First-principles data

chalcopyrite AgGaSe₂ by r2SCAN0 => volume per atom 24.7 Å³ per atom; vs experimental value: volume = 24.42 Å³/atom (diffraction)
Mg₂Pb in Fm3̄m by BLYP => volume per atom 28.6 Å³ per atom; vs experimental value: volume = 26.38 Å³/atom (293 K, diffraction)
cubic NiO by RPBE => rigidity modulus μ of the isotropic aggregate 71.2 GPa, isotropic Young's modulus 188 GPa, Poisson's ratio of a randomly oriented polycrystal 0.319, elastic stiffness constant C11 300 GPa, elastic stiffness constant C12 110 GPa, elastic stiffness constant C13 110 GPa; vs experimental value: shear modulus = 90.77 GPa (single crystal, 298 K), Young's modulus = 231.9 GPa (single crystal, 298 K), Poisson's ratio = 0.28 (single crystal, 298 K), C11 = 334 GPa (read from graph), C12 = 125 GPa (298 K, ultrasonic)
t-Na₃S₄Sb by vdW-DF-cx => formation energy from the elements -0.82 eV atom⁻¹
alpha-NaFeO2-type BiKSe₂ by PBE+D3 => volume per atom 29.8 Å³ per atom; vs experimental value: volume = 30.22 Å³/atom (298 K, diffraction)
B2 GdRh by B3LYP => formation energy from the elements -1.03 eV atom⁻¹; vs experimental value: formation enthalpy = -140 kJ/mol (298 K, high temperature calorimetry)
Fe2BP3O12 in P63/m by r2SCAN+D3 (remark: D3 may have made this false) => volume per atom 11.4 Å³ per atom; vs experimental value: volume = 11.49 Å³/atom (293 K, diffraction)
Heusler GaMn₂V in Fm3̄m by PBE0 => magnetization M 1.26 Bohr magnetons per atom; vs experimental value: saturation moment per atom = 0.45 μB (polycrystal, 5 K, SQUID VSM magnetisation)
CsCuS6 in P-1, on the r2SCAN+rVV10 structure by an optimally tuned hybrid with spin-orbit coupling => computed VBM–CBM gap 2.38 eV; vs experimental value: band gap = 2.2 eV
rhombohedral Bi₂Te₃ by DFT-r2SCAN (remark: without LO-TO splitting) => highest Γ-point phonon frequency 144 1/cm; vs experimental value: highest zone-centre phonon = 132.1 cm⁻¹ (Raman)
Bi₂Cl₈Hg₃S₂ in C2/m by DFT (LDA) => cell parameter a 12.809 Å, b-axis length 7.330 Å, length of lattice vector c 9.083 Å, unit cell parameter beta 118.15 °; vs experimental value: a = 12.938, b = 7.383, c = 9.261 Å (on the paper's own axes)
EuO₄V in I4₁/amd by vdW-DF-cx => volume per atom 13.9 Å³ per atom
Zr5Sn3 in P63/mcm by revPBE => volume per atom 23.2 Å³ per atom
wurtzite SZn by vdW-DF3-opt2 => cell parameter a 3.811 Å, length of lattice vector c 6.261 Å; vs experimental value: a = 3.82, c = 6.26 Å (wurtzite, 300 K)
B1 CaS by optB86b-vdW => cell parameter a 5.656 Å; vs experimental value: a = 5.689 Å (rock salt, 298 K, X-ray diffraction)
orthorhombic perovskite AlO₃Sc by PBE+D3 => rigidity modulus μ of the isotropic aggregate 123 GPa, isotropic Young's modulus 310 GPa, Poisson's ratio of a randomly oriented polycrystal 0.259, elastic stiffness constant C11 436 GPa, elastic stiffness constant C12 150 GPa, elastic stiffness constant C13 133 GPa; vs experimental value: shear modulus = 140 GPa (perovskite, isotropic aggregate)